CAM-B3LYP gives K2ScInO4 [P-6m2] (+2% biaxial strain in the (0001) plane) a calculated band gap of 6.78 eV. hybrid DFT (HSE06) predicts that ordered In0.6Ga0.4Sb0.2As0.8 [Cm] has a calculated band gap of 0.23 eV. DFT (LDA) gives 4H-zinc(II) sulfide [P6_3mc] (+2% uniaxial strain along [0001], other dimensions held) a calculated band gap of 1.86 eV. Experiment gives unstrained ZnS (4H, P63mc) a band gap of 3.85 eV. hybrid DFT (HSE06) predicts that chalcopyrite CuAlSe2 [I-42d] has a calculated band gap of 2.30 eV. Experiment gives it a band gap of 2.7 eV (chalcopyrite, direct). hybrid DFT (HSE06) gives KNa2P [R3m] a calculated band gap of 0.60 eV. sX-LDA predicts that Y2AsP [P4/mmm] has a calculated band gap of 0.00 eV. hybrid DFT (HSE06) gives TaTiCo3Al3 [Pmm2] a calculated band gap of 0.00 eV. DFT (r2SCAN) predicts that Ba3Sr3Pb2SbGe3 [C2] (+2% biaxial strain in the (010) plane) has a calculated band gap of 0.00 eV. DFT (r2SCAN) predicts that SiC2N4 [Pn-3m] has a calculated band gap of 4.81 eV. WC gives Nb5Se4 [I4/m] a calculated band gap of 0.00 eV. When Nb5Se4 (I4/m) is measured, the band gap is 0 eV (a metal, no gap). HSE06+D3 gives GaAlS3 [Cmc2_1] (-0.75% biaxial strain in the (010) plane) a calculated band gap of 3.69 eV. r2SCAN+D3(BJ)-ATM+SOC gives C14H24Sn2 [C2/m] a calculated band gap of 4.79 eV. r2SCAN-L gives Rh8Ni [I4/mmm] a calculated band gap of 0.00 eV. HSE06+D3 predicts that C3H9ClSi [P2_1/m] (+3% biaxial strain in the (100) plane, other dimensions held) has a calculated band gap of 7.13 eV. DFT (r2SCAN) gives V4CrMn [P4/mmm] (+2.4% biaxial strain in the (100) plane) a calculated band gap of 0.00 eV. hybrid DFT (HSE06) gives TiAlN2 [Pmma] a calculated band gap of 0.00 eV. hybrid DFT (HSE06) predicts that Ti2Ru5 [R-3m] has a calculated band gap of 0.00 eV. SOGGA gives La2ScNi9 [R-3m] (on the lattice of La2YNi9) a calculated band gap of 0.00 eV. evGW0@PBEsol predicts that Li2CdGeSe3Te [Cm] has a calculated band gap of 2.19 eV. hybrid DFT (HSE06) predicts that Hf3Mo2C2N3 [R3m] (on the lattice of Hf3Cr2C2N3) has a calculated band gap of 0.00 eV. LAK gives ordered Mg0.75Zn0.25S0.5Se0.5 [P3m1] a calculated band gap of 3.00 eV. HISS gives CoPd2CuSn4 [P3m1] (on the lattice of CoAu2CuSn4) a calculated band gap of 0.00 eV. OFR2 predicts that WCu3Ni4 [I4/mmm] has a calculated band gap of 0.00 eV. DFT-PBEsol predicts that cobalt metagermanate [R32] (spins alternating (10-10) planes) has a calculated band gap of 0.00 eV.